Calculated properties

1. Ba2AlTaO6 (P4/mmm): GGA-PBE theoretical minimum vertical band gap 1.351 eV
2. ScBi2FeO6 (R3), +1.5% uniaxial strain along [0001]: PET-OMat-S (machine-learned potential) (remark: not the ground state; without LO-TO splitting) highest phonon wavenumber at q = 0 (without LO–TO splitting) 626 cm⁻¹
3. rhombohedral SbIn3O6 (#146): GGA-PBE theoretical minimum vertical band gap 1.727 eV
4. trigonal Hg2SeTe (#156): SevenNet-0 (machine-learned potential) cell volume per atom 34 Å³/atom
5. triclinic SnGeSi2O8 (#1), (001) biaxial strain, ε = +2.4%: GGA-PBEsol E(ε) − E(0) 0.861 meV atom⁻¹, average in-plane stress (tensile positive) 0.661 GPa
6. rhombohedral SnGe7Si2 (#160), (0001) in-plane biaxial strain of +2%, no out-of-plane cell relaxation: optB88-vdW (remark: doubtful) DOS within ~0.2 eV of E_F 0.042 states/eV per atom
7. PtCu3 (Pm-3m): PET-MAD-S 1.6 (machine-learned potential) cell volume per atom 13 Å³/atom
8. hexagonal MoFeSn (#194), (0001) biaxial strain, ε = -1%: SCAN DOS within ~0.2 eV of E_F 0.490 states/eV per atom, largest single-site spin moment (m_max) 2.618 μB
9. Sn (Pm-3m), started as Pm-3m: optB88-vdW DOS within ~0.4 eV of E_F 0.640 states/eV per atom
10. Lu2Pt8GaSb (R3m): GGA-PBE cell volume per atom 18 Å³/atom
11. orthorhombic GaAlPSb (#25), (010) biaxial strain, ε = -1%: GGA-PBEsol min. optical phonon freq. at Γ (imag. as negative) 69.06 cm⁻¹
12. fcc scandium dihydride: r2SCAN meta-GGA a-axis length 4.771 Å, ρ 2.873 g cm⁻³, average nearest-neighbor distance 2.066 Å, distance from hydrogen to the closest atom in its first coordination shell 2.066 Å, longest H bond length in the first coordination shell 2.066 Å [measured: a = 4.783 Å (298 K, X-ray powder diffraction), density = 2.851 g/cm³ (CaF2 type, 298 K)]